1. barium silver oxide Ba2AgO3 (Immm), C on the O site (CO) (next to 2 Ag), 1 in 15: r2SCAN meta-GGA substitution energy E_sub 7.07 eV
2. calcium vanadium nitride Ca3VN3 (Cmcm), (001) facet, 12.5 Å film: r2SCAN+D3(BJ) E_surf 1.18 J m⁻²
3. YPd2Sn intermetallic (P63/mmc): r2SCAN+SOC average DOS within approximately ±0.2 eV of the Fermi level 0.455 states/eV per atom
4. TiFeIrIn intermetallic (F-43m): DFT (PBEsol) volume 14.5 Å³/atom
5. Ba2Se3 (I41md), Cl substituting for Se (5-fold site), 1 in 18: DFT (PBEsol) (remark: doubtful: it relaxed to a cell whose proportions differ from the given one's by over 8%) substitution energy E_sub -1.47 eV
6. zirconium titanium boride ZrTiB4 (P6/mmm), (11-20) facet, 4.6 Å film: HSE12s WF 4.25 eV
7. calcium silver fluoride Ca3Ag2F8 (P2/m), (100) facet, 20.0 Å film: HSE06 hybrid DFT (remark: doubtful: the cell may not be fully relaxed) computed minimum vertical band gap 3.901 eV
8. MgSc4Ir2Cu intermetallic (R-3m), neutral antisite Cu on the Ir sublattice (CuIr), 32-atom cell: r2SCAN meta-GGA average DOS within approximately ±0.4 eV of the Fermi level 0.625 states/eV per atom
9. Cr2ZnC (P63/mmc): r2SCAN meta-GGA a-axis length 2.834 Å, lattice parameter c 12.73 Å
10. Ti4O5 (I4/m), Ta substituting for Ti, 25% Ta: r2SCAN meta-GGA lattice parameter c 4.106 Å, average nearest-neighbor distance at the 6-coordinate dopant site 2.132 Å, relative change in volume per atom 4.179 %
11. Pt2NiCu3 intermetallic (C2/m): DFT-LDA average DOS within approximately ±0.2 eV of the Fermi level 0.596 states/eV per atom
12. magnesium zinc oxide MgZn3O4 (I4/mmm), (100) facet, 8.5 Å film: DFT (PBEsol) computed minimum vertical band gap 1.495 eV [measured: MgZn3O4 (alloy, P63mc): band gap 3.83 eV (film, optical absorption)]
13. Na3BrI2 (I4/mmm), (110) surface, 6.3 Å film: r2SCAN meta-GGA ionization energy 6.51 eV
14. gold nickel selenide AuNi5Se8 (F-43m), neutral Ni-site vacancy (VNi) (4-fold site), 28-atom cell: PBEsol+DMFT largest persistent d-electron local moment in the paramagnet 0.146 Bohr magnetons, max. instantaneous d moment 1.094 Bohr magnetons
15. 1T-PtSe2 (P-3m1), neutral Pt-site vacancy (VPt), 27-atom cell, Pt-rich: r2SCAN+D3(BJ) (remark: doubtful: the cell, or its vacuum, may be too small for this result) formation enthalpy 2.76 eV
16. Ti4GeSi (P4/mcc), (101) facet, 9.6 Å film: DFT-LDA WF 3.73 eV